orthorhombic Ni5PtCu10 (space group Cmmm) was studied in PBEsol, where its average volume per atom equals 11.3 A^3/atom.
Within BLYP, tetragonal PtRhNiAl3 (space group P4mm) (-1.2% axial strain in the [110] direction) is found to have a computed electronic band gap of 0.00 eV.
tetragonal ScRhPtSn (space group I-4m2) (ε_biax = +4.5% in the (110) plane) was studied in PBEsol+DMFT, where its largest lasting magnetic moment of any d shell in the paramagnetic regime equals 0.079 Bohr magnetons, its maximum equal-time d-shell moment equals 1.175 Bohr magnetons and its ratio of the quasiparticle effective mass to the band mass equals 1.071.
hexagonal LaSH (space group P-6m2) (P = 3 GPa) was studied in LDA, where its hole effective mass (harmonic mean over directions) equals 0.385 mₑ.
IrMn3Ag2 (space group Pm) was studied in r2SCAN, where its density of electronic states g(E) within roughly 0.2 eV on either side of the Fermi level equals 0.512 states/eV per atom, its spin polarization ratio near the Fermi energy equals -26.93 % and its highest spin moment of any atom equals 4.232 Bohr magnetons.
Within PBEsol, trigonal NaLi2YP2 (space group P-3m1) (lattice parameters set to NaLi2AcP2 values) is found to have an isotropic shear modulus μ (Hill approximation) of 24.24 GPa, a VRH Young's modulus of 45.36 GPa, an elastic stiffness constant C11 of 82.74 GPa, an elastic stiffness constant C12 of 7.78 GPa and an elastic stiffness constant C13 of -0.49 GPa.
monoclinic LiCrO2 (space group C2/m) (ε_biax = -0.75% in the (001) plane) was studied in PBEsol, where its highest spin moment of any atom equals 2.586 Bohr magnetons, its E_strained − E_unstrained equals 1.186 meV/atom and its mean in-plane normal stress in the tension-positive convention equals -2.549 GPa. In experiments on unstrained LiCrO2 (R-3m), the ordered moment is 2.68 μB (for Cr, give or take 0.13).
monoclinic Ta6O (space group C2/m) was studied in r2SCAN, where its D_calc equals 15.97 g/cm3, its average nearest-neighbor distance equals 2.280 angstrom, its unit-cell edge length a equals 9.411 angstrom, its b lattice parameter equals 11.28 angstrom, its unit-cell parameter c equals 5.116 angstrom and its lattice angle β of the conventional cell equals 122.5 deg.
Within DD-r²SCANH, monoclinic C6H4Br2O2Se (space group Pc) (P = 1 GPa) is found to have a computed minimum direct band gap of 5.246 eV.
Within GW (G0W0@r²SCAN), monoclinic Ba2TiO2S2 (space group P2_1/m) is found to have a computed minimum direct band gap of 4.674 eV.
Ag2Au5 (space group R-3m) was studied in PBEsol, where its density of electronic states g(E) within roughly 0.2 eV on either side of the Fermi level equals 0.280 states/eV per atom.
orthorhombic B4P3Sb (space group Amm2) was studied in HSE06, where its computed minimum direct band gap equals 1.218 eV.